{"formula": "rhombohedral VFeF₆", "sg": "R3̄", "case": "biaxial ε∥ = -2%, (0001) plane", "xc": "MS-PBEl", "DOS near EF (about ±0.2 eV) [states/eV per atom]": 0.663, "spin polarization near the Fermi level [%]": -100, "maximum spin magnetic moment on a single atom [μ_B]": 4.076}
{"formula": "orthorhombic SrZnInGe₂", "sg": "Imm2", "xc": "rSCAN", "DOS near EF (about ±0.2 eV) [states/eV per atom]": 0.258}
{"formula": "Au3Zn2Al", "sg": "Cmmm", "xc": "DFT-PBEsol", "DOS near EF (about ±0.2 eV) [states/eV per atom]": 0.222}
{"formula": "monoclinic BaAs₂", "sg": "P2₁/m", "case": "in the CaAs₂ lattice", "xc": "DFT-r2SCAN", "DOS near EF (about ±0.2 eV) [states/eV per atom]": 0.134}
{"formula": "orthorhombic Co₃Al₂Ge₂", "sg": "Immm", "case": "in the Co₃Ga₂Ge₂ lattice", "xc": "DFT (LDA)", "DOS near EF (about ±0.2 eV) [states/eV per atom]": 0.507}
{"formula": "monoclinic Fe₉Ge", "sg": "C2/m", "xc": "HISS", "DOS near EF (about ±0.2 eV) [states/eV per atom]": 0.319, "spin polarization near the Fermi level [%]": -35.47, "maximum spin magnetic moment on a single atom [μ_B]": 2.989}
{"formula": "Fe", "sg": "Fm-3m", "case": "at 2.5 GPa", "xc": "WC", "remark": "doubtful", "DOS near EF (about ±0.2 eV) [states/eV per atom]": 1.603, "Fermi velocity averaged over the Fermi surface [10⁵ m/s]": 3.776}
{"formula": "orthorhombic ScSi₂", "sg": "Cmcm", "xc": "r²SCAN+D3(BJ)", "DOS near EF (about ±0.2 eV) [states/eV per atom]": 0.337}
{"formula": "TiVMo2O6", "sg": "R3", "xc": "vdW-DF-C09", "remark": "doubtful", "DOS near EF (about ±0.2 eV) [states/eV per atom]": 0.469, "spin polarization near the Fermi level [%]": -64.66, "maximum spin magnetic moment on a single atom [μ_B]": 1.438}
{"formula": "trigonal SrMn₂Bi₂", "sg": "P3̄m1", "xc": "WC", "remark": "not the ground state", "DOS near EF (about ±0.2 eV) [states/eV per atom]": 0.830, "spin polarization near the Fermi level [%]": -58.68, "maximum spin magnetic moment on a single atom [μ_B]": 4.292}
{"formula": "rhombohedral Ba₂Cd₃Ag", "sg": "R3̄m", "xc": "DFT-HSE06", "DOS near EF (about ±0.2 eV) [states/eV per atom]": 0.746}
{"formula": "orthorhombic VAl", "sg": "Cmcm", "xc": "MGGAC", "DOS near EF (about ±0.2 eV) [states/eV per atom]": 0.534, "Fermi velocity averaged over the Fermi surface [10⁵ m/s]": 3.240}
{"formula": "corundum-type Mn2O3", "sg": "R-3c", "xc": "DFT-HSE06", "DOS near EF (about ±0.2 eV) [states/eV per atom]": 0.247, "spin polarization near the Fermi level [%]": 100, "maximum spin magnetic moment on a single atom [μ_B]": 3.770, "lab value": "Mn2O3 (Pbca): ordered moment 3.1 μB (for Mn, 2 K, neutron powder diffraction)"}
{"formula": "tetragonal Sc₃Ni₂Zn", "sg": "P4/mmm", "case": "biaxial ε∥ = +1.2%, (100) plane", "xc": "DFT-r2SCAN", "DOS near EF (about ±0.2 eV) [states/eV per atom]": 0.625, "E(ε) − E(0) [meV atom⁻¹]": 2.538, "average in-plane stress (tensile positive) [GPa]": 1.903}
{"formula": "orthorhombic HgPb₃S₂Se₂", "sg": "Pmm2", "xc": "vdW-DF2", "DOS near EF (about ±0.2 eV) [states/eV per atom]": 0.123}
{"formula": "tetragonal Co₄Al₃Sn", "sg": "P4/mmm", "case": "in the Co₄Al₃Ge lattice", "xc": "PBEsol+SOC", "DOS near EF (about ±0.2 eV) [states/eV per atom]": 0.545, "maximum spin magnetic moment on a single atom [μ_B]": 0.466, "maximum absolute local orbital moment [μ_B]": 0.021}
{"formula": "tetragonal CaAuAgGe₂", "sg": "I4̄m2", "xc": "DFT-HSE06", "DOS near EF (about ±0.2 eV) [states/eV per atom]": 0.263}
{"formula": "tetragonal RuNi₂Zn₃", "sg": "P4/mmm", "xc": "DFT-PBEsol", "DOS near EF (about ±0.2 eV) [states/eV per atom]": 0.797, "C11 [GPa]": 189.8, "C12 [GPa]": 196.4, "C13 [GPa]": 166.4, "C33 [GPa]": 225.1, "C44 [GPa]": 124.6}
{"formula": "tetragonal Sr₂IrAuC", "sg": "P4/mmm", "xc": "DFT (LDA)", "DOS near EF (about ±0.2 eV) [states/eV per atom]": 0.347}
{"formula": "tetragonal NiAu", "sg": "P4/nmm", "case": "under 2 GPa pressure", "xc": "DFT (LDA)", "DOS near EF (about ±0.2 eV) [states/eV per atom]": 1.183, "Fermi velocity averaged over the Fermi surface [10⁵ m/s]": 2.190, "spin polarization near the Fermi level [%]": -58.79, "maximum spin magnetic moment on a single atom [μ_B]": 0.449}
{"formula": "tetragonal Mg₃Ca", "sg": "I4/mmm", "case": "in the Mg₃Y lattice", "xc": "optPBE-vdW", "DOS near EF (about ±0.2 eV) [states/eV per atom]": 0.660}
{"formula": "D022 VPd₃", "case": "(001)-plane biaxial strain: +2%, cell clamped out of plane", "xc": "LDA (VWN)", "DOS near EF (about ±0.2 eV) [states/eV per atom]": 0.910, "Fermi velocity averaged over the Fermi surface [10⁵ m/s]": 2.687, "spin polarization near the Fermi level [%]": 24.85, "maximum spin magnetic moment on a single atom [μ_B]": 0.398}
{"formula": "rhombohedral Ga₃Al₂N₄P", "sg": "R3m", "case": "biaxial ε∥ = +0.5%, (101̄0) plane", "xc": "DFT-r2SCAN", "DOS near EF (about ±0.2 eV) [states/eV per atom]": 0.064, "E(ε) − E(0) [meV atom⁻¹]": 0.588, "average in-plane stress (tensile positive) [GPa]": 1.595}
{"formula": "SrAgZn", "sg": "P4/nmm", "case": "on the lattice of SrPtZn", "xc": "DFT-r2SCAN", "DOS near EF (about ±0.2 eV) [states/eV per atom]": 0.563, "unscreened plasma energy averaged over polarisation directions [eV]": 5.022, "ħω_p,ab [eV]": 5.738, "intraband plasma frequency ωp (E ∥ c) [eV]": 3.134, "directionally averaged resistivity–mean free path product [10⁻¹⁶ Ω m²]": 14.14, "ρ0λ within the basal plane [10⁻¹⁶ Ω m²]": 11.20}
{"formula": "CoIn", "sg": "Pm-3m", "xc": "HISS", "DOS near EF (about ±0.2 eV) [states/eV per atom]": 0.372, "spin polarization near the Fermi level [%]": -20.65, "maximum spin magnetic moment on a single atom [μ_B]": 1.961}
{"formula": "tetragonal Ti₄Cu", "sg": "I4/m", "xc": "SOGGA", "DOS near EF (about ±0.2 eV) [states/eV per atom]": 1.479}
{"formula": "cubic Sr₃ZnO", "sg": "Pm3̄m", "xc": "r²SCAN-L", "DOS near EF (about ±0.2 eV) [states/eV per atom]": 0.896}
{"formula": "SrAgIn2Ge", "sg": "I4mm", "xc": "rev-vdW-DF2", "DOS near EF (about ±0.2 eV) [states/eV per atom]": 0.252}
{"formula": "tetragonal BaNiPF", "sg": "P4/nmm", "case": "biaxial ε∥ = +1.6%, (001) plane", "xc": "DFT-r2SCAN", "DOS near EF (about ±0.2 eV) [states/eV per atom]": 0.371, "E(ε) − E(0) [meV atom⁻¹]": 2.255, "average in-plane stress (tensile positive) [GPa]": 1.489}
{"formula": "1T-PdS₂", "case": "in the PdSe₂ lattice", "xc": "rVV10", "DOS near EF (about ±0.2 eV) [states/eV per atom]": 0.368, "Fermi velocity averaged over the Fermi surface [10⁵ m/s]": 3.242}
{"formula": "rhombohedral BAl₃PSb₃", "sg": "R3m", "xc": "DFT (LDA)", "DOS near EF (about ±0.2 eV) [states/eV per atom]": 0.084}
{"formula": "B2 MnPd", "sg": "Pm3̄m", "case": "biaxial ε∥ = +2%, (110) plane", "xc": "mBEEF", "remark": "not the ground state", "DOS near EF (about ±0.2 eV) [states/eV per atom]": 0.506, "spin polarization near the Fermi level [%]": -38.54, "maximum spin magnetic moment on a single atom [μ_B]": 4.239, "lab value": "unstrained MnPd (CuAuI type, P4/mmm): ordered moment 4.4 μB (for Mn, 298 K, neutron diffraction)"}